Computed values

With GFN1-xTB (tight binding), we obtain for Si3CGe2 (space group Imm2) (+3% biaxial strain in the (001) plane) a volume of 18.7 Å³/atom.
Calculations on Hf4ZrN5 (space group I4/mmm) with PET-MAD-S 1.6 (machine-learned potential) yield a volume of 11.7 Å³/atom.
Measurements on unstrained SiO2 (P3221) find a volume of 12.56 Å³/atom (298 K, diffraction). With WC, we obtain for α-quartz SiO2 (space group P3221) (-1% uniaxial strain along [0001]) a volume of 12.8 Å³/atom.
When unstrained TiO2 (P42/mnm) is measured, the volume is 10.41 Å³/atom (diffraction). With GFN1-xTB (tight binding), we obtain for TiO2(B) (space group C2/m) (-3% biaxial strain in the (001) plane) a volume of 10.2 Å³/atom.
Measurements on SbO2 (Pna21) find a volume of 12.90 Å³/atom (diffraction). With DFT-PBEsol, we obtain for SbO2 (space group P42/mnm) a volume of 13.5 Å³/atom.
Calculations on titanium ruthenium oxide (TiRuO3) (space group R3c) with SevenNet-l3i5 (machine-learned potential) (remark: doubtful: it relaxed to a cell whose proportions differ from the given one's by over 8%) yield a volume of 10.4 Å³/atom.
With DFT-PBE, we obtain for Sn3Si2GeSe12 (space group P2) (at 2.5 GPa) a volume of 26.9 Å³/atom.
Calculations on zirconium sulfide (ZrS2) (space group P-3m1) with CHGNet 0.3.0+D3(BJ) (machine-learned potential) yield a volume of 22.8 Å³/atom.
With PET-OMat-S (machine-learned potential), we obtain for ordered GeS0.5Te0.5 (space group Pm) a volume of 26.8 Å³/atom.
With TPSS, we obtain for ordered Mg0.5Zn0.5S (space group P-4m2) a volume of 21.3 Å³/atom.
As measured, CuI (F-43m) at ambient pressure has a volume of 27.74 Å³/atom (diffraction). With DFT-PBE, we obtain for γ-CuI (space group F-43m) (at 4 GPa) a volume of 25.9 Å³/atom.
With rev-vdW-DF2, we obtain for GeSi4C5 (space group R3m) (at 1.5 GPa) a volume of 11.6 Å³/atom.
Calculations on Mg3SnSe2Te2 (space group Pmmm) (+1.5% uniaxial strain along [001]) with DFT-PBEsol yield a volume of 25.0 Å³/atom.
As measured, unstrained Cu3AsS4 (Pmn21) has a volume of 18.46 Å³/atom (diffraction). With DFT-PBEsol, we obtain for enargite Cu3AsS4 (-0.75% biaxial strain in the (001) plane) a volume of 17.6 Å³/atom.
As measured, Sn (I41/amd) has a volume of 27.05 Å³/atom (diffraction). With DFT-PBEsol, we obtain for simple cubic Sn (started as R-3m) a volume of 27.9 Å³/atom.
As measured, unstrained Ni2Ta (I4/mmm) has a volume of 13.23 Å³/atom (diffraction). Calculations on C11b Ni2Ta (+1.5% biaxial strain in the (100) plane) with EAM (force field) yield a volume of 12.7 Å³/atom.
Calculations on BeSnCTe (space group I212121) with DFT-PBEsol yield a volume of 19.0 Å³/atom.
With DFT-PBE, we obtain for Al2Ga2P3As (space group Cm) a volume of 21.5 Å³/atom.
Calculations on PtCu5 (space group C2/m) (+0.5% uniaxial strain along [001]) with DFT-PBEsol yield a volume of 12.1 Å³/atom.
Calculations on PbZnSeTe (space group R3m) with MACE-MPA-0 (machine-learned potential) yield a volume of 34.5 Å³/atom.
With PET-MAD-S 1.6 (machine-learned potential), we obtain for Cu7Al2Ga2 (space group P-6m2) (+3% uniaxial strain along [1-100]) a volume of 13.2 Å³/atom.
Calculations on Fe2PtNi intermetallic (space group Pmmm) with DFT-PBEsol yield a volume of 12.2 Å³/atom.
Calculations on zirconium titanium nitride (Zr2TiN3) (space group P-3m1) (-1% biaxial strain in the (0001) plane) with DFT-PBEsol yield a volume of 10.9 Å³/atom.
Experiment gives W (Im-3m) a volume of 15.85 Å³/atom (diffraction). Calculations on W with DFT (LDA) yield a volume of 15.3 Å³/atom.
With DFT-PBE, we obtain for lead zirconium tin oxide (Pb2ZrSnO6) (space group P4/mmm) a volume of 14.5 Å³/atom.
With PW91, we obtain for yttrium scandium aluminum oxide (Y2ScAlO6) (space group P4/mmm) a volume of 11.5 Å³/atom.
Calculations on calcium tin titanium oxide (CaSnTi2O6) (space group P4/mmm) with PBEsol+U yield a volume of 11.8 Å³/atom.
With DFT-PBE, we obtain for TaRu2Co intermetallic (space group P4/mmm) a volume of 13.9 Å³/atom.
With DFT-PBEsol, we obtain for Heusler AlTaRu2 (space group Fm-3m) a volume of 14.3 Å³/atom.
As measured, unstrained CsYCdSe3 (Cmcm) has a volume of 30.91 Å³/atom (153 K, diffraction). With AM05, we obtain for cesium yttrium cadmium selenide (CsYCdSe3) (space group Cmcm) (+1% biaxial strain in the (010) plane) a volume of 32.2 Å³/atom.
With DFT-PBE, we obtain for TiCo2Al intermetallic (space group P4/mmm) (-1% biaxial strain in the (001) plane) a volume of 12.4 Å³/atom.
Calculations on AlCuAsBr (space group I212121) (+1.6% biaxial strain in the (001) plane) with PET-OMAD-S (machine-learned potential) yield a volume of 23.5 Å³/atom.